DFT results

At the BEEF-vdW level, Pb<sub>3</sub>BiV<sub>3</sub>O<sub>12</sub> (space group Cc, no. 9) shows a heat of formation of -1.99 eV/atom.
According to AM05, uraninite (UO<sub>2</sub>) has an isotropic shear modulus of 97.5 GPa, an aggregate Young's modulus of 255 GPa, an aggregate Poisson's ratio of 0.306, a single-crystal elastic constant C11 of 398 GPa, a single-crystal elastic constant C12 of 129 GPa and a single-crystal elastic constant C13 of 129 GPa. As measured, it has a shear modulus of 87 GPa (ceramic, 298 K), a Young's modulus of 200 GPa (typical ceramic), a Poisson's ratio of 0.32, a C11 of 396 GPa (298 K, ultrasonic pulse) and a C12 of 121 GPa (single crystal, 300 K).
According to GGA-PBEsol, Li (space group Im-3m) has a lattice parameter along the a axis of 3.434 angstrom. As measured, it has a = 3.509 Å (bcc, 293 K).
At the r²SCAN level, UAl3 (space group Pm-3m) shows a mean atomic volume of 19.6 Å^3/atom. When it is measured, the volume is 19.23 Å³/atom (diffraction).
At the vdW-DF2 level, YbP (space group Fm-3m, no. 225) shows a net magnetic moment μ of 0.00 μB/atom.
At the HSEsol, Reuss's bound, as under hydrostatic pressure level, Ba2YCu3O7 (space group Pmmm) shows an incompressibility of 125 GPa. Experiment gives it a bulk modulus of 125 GPa (adiabatic; optimal oxygen content, O7-δ).
According to AM05, NaCl-type HfC has a mean atomic volume of 12.2 Å^3/atom.
According to vdW-DF2, BiTeI (space group P3m1, no. 156) (remark: without LO-TO splitting) has a highest-frequency Γ mode without LO–TO splitting of 132 cm^-1. Experimentally, BiTeI (P3m1) has a highest zone-centre phonon of 150 cm⁻¹ (trigonal layered ambient-pressure phase, single crystal, polarised Raman spectroscopy).